Calculated properties

Formula  Space group  System  Theory  Atomic volume [Å^3/atom]  measured
LaH3  Fm-3m  -  PBEsol  10.4  -
hcp Ir  P63/mmc  +1% biaxial strain in the (0001) plane  MEAM (force field)  14.4  unstrained Ir (Fm-3m): volume = 14.15 Å³/atom (diffraction)
rhombohedral SnCaSe2  R-3m, No. 166  under biaxial strain of +2.25% in the (11-20) plane  SevenNet-l3i5 (machine-learned potential)  28.7  -
Zr5TiN6  P-3m1  -  PBE  11.7  -
monoclinic Ge6S3SeTe2  C2/m, No. 12  -  LDA  21.1  -
FeCo2Ni  P4/mmm  -0.5% biaxial strain in the (100) plane  PET-OMat-S (machine-learned potential)  11.0  -
trigonal K3Cl2Br  P-3m1, No. 164  under biaxial strain of +1% in the (0001) plane  CHGNet 0.3.0 (machine-learned potential)  29.5  -
hexagonal WTiGe  P-62m, No. 189  -  MACE-MPA-0 (machine-learned potential)  15.8  -
orthorhombic ZnMgSiO4  I2_12_12_1, No. 24  -  PBEsol  11.3  -
La2MnHfO6  P4/mmm  at 1.5 GPa  MACE-MPA-0 (machine-learned potential)  13.4  -
cubic Li3SbTe4  Pm-3m, No. 221  -  PBEsol  25.5  -
MgSnN2  R3m  at 3 GPa  PBEsol  13.7  -
AlSc4N5  I4/m  -0.75% uniaxial strain along [001]  PBEsol  10.6  -
SrCaCu2O4  P4/mmm  -2% biaxial strain in the (110) plane  PBEsol  11.9  -
rhombohedral AlY4N5  R-3m, No. 166  -  PBE  13.5  -
orthorhombic Co2PrEr2Ge2  Pbcm, No. 57  -  PBE  19.9  -
57R-SiC  R3m  -  EDIP (force field)  10.4  SiC (P3m1): volume = 10.35 Å³/atom (diffraction)
monoclinic ordered Ga1.5Al0.5O3  Cm, No. 8  +2.4% strain applied along the [100] axis  PBEsol  10.3  -
hexagonal AlB7P8  P-6m2, No. 187  pressure: 1.5 GPa  PET-MAD-S 1.6+D3(BJ) (machine-learned potential)  16.0  -
NaLaZr2O6  Pmm2  at 6 GPa  SevenNet-0 (machine-learned potential)  14.0  -
tetragonal Co2Fe2N  P4/mmm, No. 123  -  SevenNet-l3i5 (machine-learned potential)  10.3  -
tetragonal Al2GaScN4  P-42m, No. 111  -  PBEsol  11.6  -
WP  P-6m2  +3% biaxial strain in the (0001) plane  PBE  15.2  unstrained WP (Pnma): volume = 14.39 Å³/atom (diffraction)
tetragonal Ti2LaKO6  P4/mmm, No. 123  under biaxial strain of -1.6% in the (001) plane  PBE  12.0  -
cubic SnAuRhMn  F-43m, No. 216  pressure: 15 GPa  CHGNet 0.3.0 (machine-learned potential)  15.6  -
mohite (SnCu2S3)  -  under biaxial strain of +0.8% in the (100) plane  PBEsol  19.8  unstrained SnCu2S3 (Cc): volume = 20.11 Å³/atom (diffraction)
cubic Pt7Cu  Fm-3m, No. 225  -0.5% strain applied along the [110] axis  PET-OMAD-S (machine-learned potential)  14.6  unstrained Pt7Cu (Fm-3m): volume = 14.77 Å³/atom (diffraction)
Ta2WMo2  Fmmm  -  EAM (force field)  16.6  -
orthorhombic GeSi2O6  C222, No. 21  under biaxial strain of +0.75% in the (001) plane  MACE-MPA-0+D3(BJ) (machine-learned potential)  14.7  -
rhombohedral Sb  R-3m, No. 166  -  LDA  28.4  Sb (Pm-3m): volume = 31.55 Å³/atom (diffraction)
Pb2ZrTaO6  P4/mmm  -0.75% biaxial strain in the (001) plane  PBEsol  13.6  -
Li5F3Cl2  R-3m  -  PBEsol  11.3  -